Calculations on Ge2 S2 Se1 Sn2 Te1 [Pm] (Pm site ordering, fraction of unlike pairs = 22%) with r²SCAN yield a computed electronic band gap of 0.4 eV.
With HSE, we obtain for Cr1 O8 V3 [Cmmm] a magnetic moment per atom of 0.4 μ_B/atom.
Calculations on SiGe [Cm] with r²SCAN yield an isotropic shear modulus μ (Hill approximation) of 63.17 GPa, an aggregate Young's modulus Y (VRH) of 152.3 GPa, a ν_VRH of 0.205, an empirical-model Hv of 9.539 GPa and an isotropic aggregate VP of 6.605 km/s.
Calculations on TiSnTe4 [P2/m] (-1% uniaxial strain along [010]) with PBE+D3(BJ) yield a density of electronic states g(E) within roughly 0.2 eV on either side of the Fermi level of 0.529 states/eV per atom, an E(ε) − E(0) of 0.609 meV/atom and a uniaxial stress (+ tensile, − compressive) of -0.601 GPa.
Calculations on ordered GaSe0.5S0.5 [P6_3mc] (-0.5% (0001) biaxial strain) with r2SCAN+D4 yield a hole effective mass mh* harmonically averaged over directions of 0.420 m0, an E(ε) − E(0) of 0.504 meV/atom and an average in-plane normal stress (+ tensile, − compressive) of -0.726 GPa.
With r²SCAN, we obtain for Hf2 Mo1 Si4 Ti1 [Pmmm] (at 4 GPa) a lattice parameter along the a axis of 3.652 Å, a lattice constant b of 4.500 Å, a unit-cell parameter c of 7.484 Å, a mass per unit volume of 8.279 g/cm^3, a mean nearest-neighbor separation of 2.582 Å and a shortest Mo–X distance (X in the first shell) of 2.560 Å.
Calculations on Mg1 O3 Zn2 [P3m1] (-1% (0001) biaxial strain) with CHGNet 0.3.0 (machine-learned potential) yield a cell volume per atom of 12 Å^3/atom.
With GGA-PBE, we obtain for Fe2 Ni1 Pt1 [Cmmm] (-3% (010) biaxial strain) a density of electronic states g(E) within roughly 0.2 eV on either side of the Fermi level of 0.661 states/eV per atom, a near-EF spin polarization of -29.48 % and a maximum atom-resolved spin moment of 2.676 μB.
Calculations on Hg1 Mn5 Te6 [P3m1] with MACE-MPA-0 (machine-learned potential) yield a heat of formation of -0.1 eV atom⁻¹.
With GGA-PBEsol, we obtain for Mg4Zr2SiGeN8 [P1] (remark: doubtful) a hole effective mass mh* harmonically averaged over directions of 2.485 m0.
With PBE+D3(BJ), we obtain for Au1 Ba2 Cl8 Sc1 [P4mm] a cell volume per atom of 27 Å^3/atom.
Measurements on Si3N4 (amorphous) find a band gap of 5.0 eV (298 K). With PBE0@PBE, we obtain for beta-Si3N4 [P6_3/m] a computed electronic band gap of 6.4 eV.
Experimentally, La2O3 (P-3m1) has a formation enthalpy of -428.7 kcal/mol (hexagonal, 298.15 K). Calculations on hexagonal La2O3 [P-3m1] with r²SCAN (remark: doubtful: it includes the strain energy of another functional's geometry) yield a heat of formation of -3.7 eV atom⁻¹.
Calculations on Hf2ZrO6 [P-3m1] with GGA-PBE yield a lattice parameter along the a axis of 3.597 Å, a unit-cell parameter c of 8.813 Å, a mass per unit volume of 9.149 g/cm^3 and a mean nearest-neighbor separation of 2.194 Å.
Calculations on Cr1 Li1 O5 V1 [Pmn2_1] with PBE+U yield a magnetic moment per atom of 0.2 μ_B/atom.
With GGA-PBE, we obtain for N1 P1 Sn2 [R-3m] a density of electronic states g(E) within roughly 0.2 eV on either side of the Fermi level of 0.370 states/eV per atom and an average band velocity magnitude at EF of 8.479 10⁵ m/s.
With PBE0@PBE, we obtain for La1 O6 Ru1 Sr2 [R-3] (-1.5% (11-20) biaxial strain) a computed electronic band gap of 3.0 eV.
Calculations on Bi1 O6 Ru1 Sr2 [Fm-3m] with RPBE (remark: not the ground state; doubtful: it includes the strain energy of another functional's geometry) yield a heat of formation of -1.7 eV atom⁻¹.
With DFT-LDA, we obtain for Cd1 Cu1 O2 [P4/mmm] (remark: doubtful: it includes the strain energy of another functional's geometry) a heat of formation of -0.9 eV atom⁻¹.
Calculations on Ga3V3N8 [P-6] (-1.6% uniaxial strain along [11-20]) with GGA-PBEsol yield a cell volume per atom of 13 Å^3/atom.
With GGA-PBE, we obtain for As4 Cu3 Mg3 [P-43m] a heat of formation of -0.1 eV atom⁻¹.
With GGA-PBEsol, we obtain for Ga1 Se1 Te1 Tl1 [P4mm] (at 8 GPa) a cell volume per atom of 22 Å^3/atom.
Calculations on ordered Hf0.5Ti0.5O2 [C2/m] (+1.5% [010] uniaxial strain) with SevenNet-0 (machine-learned potential) yield an E(ε) − E(0) of 1.973 meV/atom and a uniaxial stress (+ tensile, − compressive) of 3.256 GPa.
Calculations on Ba1 O6 Sr1 Zr2 [P4/mmm] with SevenNet-l3i5 (machine-learned potential) yield a bulk elastic modulus of 151 GPa.
With GGA-PBEsol, we obtain for Ag2 O3 [Fdd2] (remark: doubtful: the result may have an error that comes from the set-up or the analysis) an electron effective mass of 0.92 m0.
With SevenNet-l3i5 (machine-learned potential), we obtain for Mg3 Pb3 S4 Se2 [Cm] an isotropic shear modulus μ (Hill approximation) of 24.31 GPa, an aggregate Young's modulus Y (VRH) of 62.37 GPa, a ν_VRH of 0.283, an isotropic aggregate VP of 3.743 km/s, a transverse acoustic velocity vT in polycrystalline form of 2.059 km/s and a θD from the mean sound velocity of 238.0 K.
With vdW-DF2, we obtain for ZnNi2O4 [Fd-3m] a computed electronic band gap of 0.0 eV.
With optB88-vdW, we obtain for hexagonal MoP (+2.4% (0001) biaxial strain) a softest optical mode frequency at q = 0 (negative if unstable) of 357.6 cm^-1.
With GFN1-xTB (tight binding), we obtain for Al1 As6 Ga5 [Cm] (+1.5% (001) biaxial strain) an E(ε) − E(0) of 3.408 meV/atom and an average in-plane normal stress (+ tensile, − compressive) of 1.599 GPa.
Experiment gives Al3GaN4 (alloy, P63mc) a band gap of 5.2 eV (film, doped, 295 K, photoluminescence). With HSE, we obtain for Al3GaN4 [Pm] a computed smallest valence-to-conduction band gap at the same k-point of 4.740 eV.
With MACE-MPA-0 (machine-learned potential), we obtain for Ag2 Al1 Ga1 O4 [P-3m1] an elastic stiffness c44 of 29.23 GPa.
Calculations on Al2 Ir1 Li1 [Fm-3m] with GGA-PBEsol yield a density of electronic states g(E) within roughly 0.2 eV on either side of the Fermi level of 0.388 states/eV per atom, an average band velocity magnitude at EF of 7.795 10⁵ m/s, a Drude plasma energy ħω_p averaged over directions of 7.092 eV and a (ρλ)_avg over directions of 8.425 10⁻¹⁶ Ω m².